Calculated properties

| crystal | symmetry | case | theory | remark | result | experiment |
|---|---|---|---|---|---|---|
| beta-cristobalite SiO2 | I-42d | - | PBE | - | lattice parameter a 5.042 Å; unit-cell edge length c 7.383 Å; ρ<sub>calc</sub> 2.127 g/cm^3; average nearest-neighbor distance ⟨d<sub>NN</sub>⟩ 1.626 Å; shortest interatomic contact 1.626 Å | a = 5.07, c = 7.17 Å (β-cristobalite); SiO2 (hexagonal): density 2650 kg/m³ (298 K) |
| In<sub>2</sub>Te<sub>3</sub> | R-3m | As replacing Te (6-fold site), 1 in every 21 substituted | PBE+D3(BJ) | - | density of electronic states g(E) within roughly 0.4 eV on either side of the Fermi level 0.367 states/eV per atom | - |
| CaTaFe<sub>4</sub> | F-43m | neutral Ca-site vacancy, 24-atom supercell, elemental reference states | MACE-MPA-0 (machine-learned potential) | - | defect formation energy 0.4 eV | - |
| Bi<sub>3</sub>Se<sub>4</sub> | R-3m | S replacing Se (6-fold site), S doping level: 25% | vdW-DF-cx | doubtful | density of electronic states g(E) within roughly 0.4 eV on either side of the Fermi level 0.332 states/eV per atom | - |
| Ga<sub>6</sub>As<sub>5</sub>N | P31m | - | PBEsol | - | mean atomic volume 20 Å^3/atom | - |
| tetragonal SiS2 | I-42d | (110) surface, 6.0 Å film | PBE | - | average nearest-neighbor distance ⟨d<sub>NN</sub>⟩ 2.058 Å; z<sub>max</sub> − z<sub>min</sub> of the slab's atomic positions 6.013 Å; shortest interatomic contact 1.953 Å | - |
| AlB2-type VB<sub>2</sub> | P6/mmm | - | PBEsol | - | density of electronic states g(E) within roughly 0.4 eV on either side of the Fermi level 0.399 states/eV per atom | - |
| SrB6 | Pm-3m | - | PBE0 | - | calculated width of the largest electronic gap close to E<sub>F</sub> 1.088 eV; calculated highest occupied to lowest unoccupied eigenvalue gap 1.088 eV | band gap 1.15 eV (cubic hexaboride, single crystal, ARPES) |